formula  symmetry  case  theory  remark  computed energy band gap [eV]  experimental value
orthorhombic ordered Hg0.5Zn0.5F2  Cmmm  -  PBE0@PBE  -  4.3  -
trigonal NbSSe  P-3m1  -  LDA  -  0.0  -
orthorhombic Mn2CoIrSi2  Pmc2_1  -  LDA  -  0.0  -
Ru2GaP  P21  (100) surface, 14.1 Å film  r2SCAN  -  0.0  -
tetragonal CoAgAl2  P4mm  (110) surface, 9.0 Å film  PBE  -  0.0  -
Na3Bi  -  thin (110)-oriented layer, about 13 Å thick  r2SCAN+D4  doubtful: so small a gap may close between the k-points  0.1  -
ScN  -  thin (001)-oriented layer, about 11 Å thick  HSE06  -  1.0  -
α-quartz SiO2  -  (0001) surface, 10.9 Å film  r2SCAN  -  4.5  bulk SiO2 (hexagonal, P3121): band gap 8.9 eV (direct)
monoclinic Mo4S5Te2Se  Pm  -  GW (G0W0 from PBEsol)  -  0.7  -
tetragonal In3AsSb2  I-4m2  (100) surface, 4.5 Å film  LAK  -  1.2  -
YGaAlN3  P21  -  HSE06@PBE  -  3.8  -
InGaN2  R-3m  -  PBE  -  0.4  In0.5Ga0.5N (alloy, wurtzite, P63mc): band gap 1.75 eV (film, 295 K, optical absorption)
rhombohedral Bi2Te3  R-3m  two-dimensional (2D) nanosheet, 2 layers  PBE  -  0.6  Bi2Te3 (rhombohedral tetradymite, R-3m): band gap 0.14 eV (film, 10 layers, 300 K, ARPES)
rhombohedral CaAlBSnO6  R3  -  GW (G0W0 from PBEsol)  -  5.2  -
rhombohedral C  R-3  (10-11) surface, 4.0 Å film, hydrogen-capped  HSE06@PBE  -  4.5  bulk C (phase not stated): band gap 5.47 eV (indirect)
Ti2ZrCN2  I4/mmm  (110) surface, 6.6 Å film  PBEsol  -  0.0  -
hexagonal Al5BN6  P-62m  -  HSE06@PBE  -  3.3  -
monoclinic ordered CdS0.75Se0.25  Cm  -  LDA  -  0.6  -
TiGe2O6  C2  (001) surface, 11.6 Å film  LDA  -  3.7  -
tetragonal ZrVTe8  P422  -  PBEsol  -  0.0  -
Pb3ZrHf2O9  Amm2  -  HSE06@PBE  -  3.7  -
tetragonal BaFe2As2  I4/mmm  (101) surface, 11.4 Å film  r2SCAN+rVV10  doubtful  0.0  bulk BaFe2As2 (phase not stated): band gap 0 eV (a metal, no gap)
HfSiO4  Cmmm  -  PBE0@PBE  -  4.4  HfSiO4 (amorphous): band gap 6.0 eV
hexagonal RuNiSi  P-62m  (10-10) surface, 17.3 Å film  PBEsol  -  0.0  -
Ga2Cu  -  thin (110)-oriented layer, about 10 Å thick, with In for the outermost Ga  PBEsol  -  0.0  -
ordered Sn0.5Ge0.5O2  -  thin (001)-oriented layer, about 8 Å thick ({101} on the underlying tetragonal axes), with S for the outermost O  PBE  -  0.5  -
1T-HfS2  -  -  LDA  -  0.7  band gap 1.96 eV (1T octahedral layered)
CdCl2-type NiI2  -  two-dimensional (2D) nanosheet, 2 layers  rev-vdW-DF2  not the ground state; doubtful: the gap is so narrow that the bands may be crossed or inverted  0.0  NiI2 (R-3m): band gap 2.3 eV (film, 1 layer, scanning tunnelling spectroscopy)
Hf  -  thin (10-10)-oriented layer, about 11 Å thick  PBEsol  -  0.0  -
MgSiN2  R3m  (11-20) surface, 9.3 Å film  HSE06@PBE  -  2.8  bulk MgSiN2 (Pna21): band gap 5.6 eV (X-ray emission and absorption)
theta-Al2O3  C2/m  -  PBEsol  -  4.6  band gap 7.4 eV (θ)
rhombohedral CaMgS2  R-3m  (11-20) surface, 3.8 Å film  HSE06@PBE  -  3.6  -